PBEsol predicts that trigonal In3Cu4Ag (space group P3m1) has a volume of 16.7 Å³ per atom. PET-MAD-S 1.6 (machine-learned potential) gives orthorhombic HfAg2Cs2S4 (space group C222) a volume of 29.3 Å³ per atom. LDA predicts that cubic Bi4PbCd3Cu4 (space group P-43m) has a volume of 22.3 Å³ per atom. LDA gives tetragonal Rb2GeBr2I2 (space group I4/mmm) a volume of 35.7 Å³ per atom. PET-OMat-S (machine-learned potential) predicts that rhombohedral In7NSb6 (space group R3m) has a volume of 33.6 Å³ per atom. SevenNet-l3i5 (machine-learned potential) predicts that Nb3Si5C8 (space group P3m1) (at 4 GPa) has a volume of 11.6 Å³ per atom. r2SCAN+rVV10 predicts that monoclinic Sn4Cd2La3 (space group C2/m) has a volume of 28.7 Å³ per atom. HSE06+D3(BJ) gives C8H9NOS (space group P-1) (at 1.5 GPa) a volume of 8.9 Å³ per atom. As measured, C8H9NOS (P-1) at ambient pressure has a volume of 10.35 Å³/atom (223 K, diffraction).